Task: estimate the HSE06@PBE result for an atomically thin sheet of SnSSe (space group P3m1) (2-layer).
Answer: computed minimum direct energy gap 1.859 eV

Task: estimate the PBE0@PBE result for CdBaAsF (space group P4/nmm).
Answer: computed minimum direct energy gap 2.351 eV

Task: estimate the HSE06@PBE result for the (001) facet of SnSiO4 (space group P2_1) (9.4-Å-thick slab).
Answer: computed minimum direct energy gap 4.300 eV

When bulk Si (diamond, Fd-3m) is measured, the smallest direct gap is 3.4 eV (approximate).
Task: estimate the HSEsol result for the (001) facet of Si (silicon) (5.5-Å-thick slab passivated with hydrogen).
Answer: computed minimum direct energy gap 2.725 eV

In experiments on bulk Rh2S3 (orthorhombic, Pbcn), the band gap is 0.8 eV (thermal gap).
Q: What does DFT (PBEsol) give for the (0001) facet of Rh2S3 (rhodium(III) sulfide) (space group R-3c) (7.9-Å-thick slab)?
A: The computed minimum direct energy gap is 0.451 eV.

Task: estimate the r2SCAN meta-GGA result for a slab cut parallel to the (110) plane of Ge2N2O (thickness ≈ 9 Å, As substituted for the outermost N).
Answer: computed minimum direct energy gap 0.549 eV

Experimentally, bulk Cs2HfCl6 (Fm-3m) has an optical gap of 5.6 eV (powder, photoluminescence excitation maximum of the intrinsic 375 nm emission).
Task: estimate the optB88-vdW result for the (111) surface of Cs2HfCl6 (space group Fm-3m) (17.9 Å film).
Answer: computed minimum direct energy gap 4.299 eV

Task: estimate the HSE06@PBE result for a sheet of MgCaCl4 (space group P2/m) (2 layers).
Answer: computed minimum direct energy gap 6.892 eV

Experimentally, bulk AgCl (Fm-3m) has a smallest direct gap of 5.15 eV.
Q: What does PW91 give for the (001) facet of rock salt silver chloride (space group Fm-3m) (8.2-Å-thick slab)?
A: The computed minimum direct energy gap is 2.527 eV.

Q: What does HSE06@PBE give for ZnCdBe2Te3Se (space group Cm)?
A: The computed minimum direct energy gap is 2.438 eV.

Q: What does DFT (PBEsol) give for the (100) facet of VMnSi2 (space group P2_1) (4.6-Å-thick slab) (remark: doubtful: the gap is so narrow that the bands may be crossed or inverted)?
A: The computed minimum direct energy gap is 0.199 eV.

As measured, bulk ZnGeN2 (Pna21) has a band gap of 3.2 eV.
Q: What does HSE06@PBE give for the (100) facet of orthorhombic zinc germanium nitride (13.8-Å-thick slab)?
A: The computed minimum direct energy gap is 2.175 eV.

Q: What does HSEsol give for cubic barium chloride (space group Fm-3m)?
A: The computed minimum direct energy gap is 6.790 eV.

Q: What does DFT (PBE) give for the (11-20) facet of HgK4P2 (space group R-3m) (11.2-Å-thick slab)?
A: The computed minimum direct energy gap is 0.642 eV.

Q: What does r2SCAN meta-GGA give for the (100) facet of Zn5S2Se2Te (space group Imm2) (4.0-Å-thick slab)?
A: The computed minimum direct energy gap is 2.293 eV.

In the lab, HfO2 (monoclinic, P21/c) shows a smallest direct gap of 5.61 eV (powder, 300 K, diffuse reflectance).
Q: What does HSE06@PBE give for HfO2 (space group Pca21)?
A: The computed minimum direct energy gap is 6.515 eV.